Computed values

With GGA-PBE, we obtain for fergusonite LuTaO4 (#15) (biaxial ε_∥ = -0.5%, (010) plane) a V/N of 12 Å3/atom. As measured, unstrained LuTaO4 (P2/c) has a volume of 11.92 Å³/atom (diffraction). Calculations on hexagonal Gd2O3 (biaxial ε_∥ = +2%, (0001) plane) with GGA-PBEsol yield a V/N of 14 Å3/atom. In experiments on unstrained Gd2O3 (Ia-3), the volume is 15.70 Å³/atom (diffraction).